Computed values

| Crystal | Space group | Theory | Remark | Result | experiment |
|---|---|---|---|---|---|
| CaFeF6 | No. 15 | r2SCAN+U | the magnetic order is undecided | magnetic moment per atom 0.0 μB per atom | - |
| Tb3Pd3Sb4 | No. 220 | DFT (r2SCAN) | - | V/N 23 Å³/atom | - |
| Cs2Zn3S4 | No. 72 | r2SCAN+rVV10 | - | calculated smallest direct gap 3.49 eV | - |
| barium cuprate | No. 63 | DFT (r2SCAN) | - | formation energy -1.9 eV per atom | - |
| LiTh2Co3 | No. 194 | DFT (r2SCAN) | - | V/N 17 Å³/atom | - |
| SrSiN2 | No. 122 | r2SCAN+rVV10 | - | formation energy -1.4 eV per atom | - |
| CsAl2I5Cl2 | No. 43 | DFT-PBE | - | calculated bandgap 3.8 eV | - |
| NaBS2O8 | P2/c | r2SCAN+rVV10 | - | bulk modulus B 37 GPa | - |
| Cs2KAg2Cl5 | Immm | hybrid DFT (HSE06) | - | magnetic moment per atom 0.0 μB per atom | - |
| aluminum metaborate | No. 186 | DFT (r2SCAN) | - | formation energy -2.7 eV per atom | - |
| Zr6Ir16Si7 | Fm-3m | DFT (r2SCAN) | - | formation energy -0.9 eV per atom | - |
| Mn2Cr3O10 | P42/mnm | r2SCAN+U | the magnetic order is undecided | maximum on-site magnetic moment 2.57 μB; magnetization 0.00 T; abs(P(EF)) 0.0 %; magnetic energy difference ΔE = E_other − EFM (lowest-energy other order) -2 meV per magnetic atom | - |
| Li2CuSn | F-43m | DFT-PBE | - | V/N 16 Å³/atom | volume 15.49 Å³/atom (diffraction) |
| Pd2InBi2 | No. 139 | DFT (r2SCAN) | - | shear elastic modulus 20 GPa; tensile modulus 55 GPa | - |
| ordered W0.5Mo0.5Si2N4 | No. 187 | r2SCAN+rVV10 | - | magnetic moment per atom 0.0 μB per atom | - |
| NaIr2As2 | I4/mmm | r2SCAN+rVV10 | - | mass density 9.54 g/cm^3; decomposition energy (negative if stable) 35 meV atom⁻¹; energy of cohesion 4.88 eV per atom; density of states at the Fermi level 0.26 per eV per atom | - |
| Ba3Pb2O7 | No. 139 | DFT (r2SCAN) | - | bulk modulus B 105 GPa | - |
| double perovskite NaBa2IO6 | - | DFT (r2SCAN) | - | calculated smallest direct gap 3.32 eV | - |
| Ba2Pt10Ag2Hg5 | No. 5 | DFT (r2SCAN) | - | mass density 15.34 g/cm^3; decomposition energy (negative if stable) 25 meV atom⁻¹; energy of cohesion 3.99 eV per atom; density of states at the Fermi level 0.39 per eV per atom | - |
| NaTl2CeF6 | Fm-3m | r2SCAN+U | - | mass density 6.24 g/cm^3; decomposition energy (negative if stable) 85 meV atom⁻¹ | - |
| AgCuF8 | No. 12 | DFT-PBE | - | mass density 3.56 g/cm^3; energy of cohesion 2.44 eV per atom | - |
| Cs2NaAuBr6 | No. 139 | HSEsol | - | calculated smallest direct gap 1.74 eV; mass density 4.63 g/cm^3 | - |
| AgFeO3 | No. 127 | DFT (r2SCAN) | - | maximum on-site magnetic moment 2.92 μB; magnetization 0.68 T; abs(P(EF)) 46 %; magnetic energy difference ΔE = E_other − EFM (lowest-energy other order) 6 meV per magnetic atom | - |
| Mn4Ni3Cu3Si2 | No. 187 | DFT (r2SCAN) | - | maximum on-site magnetic moment 3.91 μB; magnetization 0.00 T; abs(P(EF)) 0.0 %; magnetic energy difference ΔE = E_other − EFM (lowest-energy other order) -91 meV per magnetic atom | - |